Crystal, Space group, Theory, Volume [Å³/atom], experimental value
Li8Pt4GaSb3, P-43m, DFT-r2SCAN, 15.2, -
Ge2SiH, R-3m, r2SCAN+rVV10, 18.6, -
MgAg7, P4/mmm, DFT-r2SCAN, 17.5, -
NbO-type WN, -, DFT-r2SCAN, 11.5, WN (P-6m2): volume 10.23 Å³/atom (diffraction)
BiSbS3, R3m, DFT-r2SCAN, 26.4, -
PbCsSb, Imm2, r2SCAN+rVV10, 40.8, -
NbS2Cl2, C2/m, vdW-DF-cx, 21.5, volume 21.75 Å³/atom (diffraction)
monoclinic As2Se3, -, r2SCAN+rVV10, 26.1, volume 25.93 Å³/atom (diffraction)
PrH3, I4/mmm, DFT-r2SCAN, 10.3, -
Lu2NBr2, R-3m, rev-vdW-DF2, 20.8, -
AlPtNb2, Fm-3m, DFT-r2SCAN, 16.9, -
PbGeO3, R-3, DFT-r2SCAN, 16.1, PbGeO3 (P2/c): volume 15.95 Å³/atom (diffraction)
BiLiSe2, I4_1/amd, r2SCAN+rVV10, 24.1, -
Ga3Ca4Si5, Pmm2, DFT-PBEsol, 20.5, -
KF3, R-3m, r2SCAN+rVV10, 14.1, -
CuZrN2, P63/mmc, DFT-r2SCAN, 13.8, -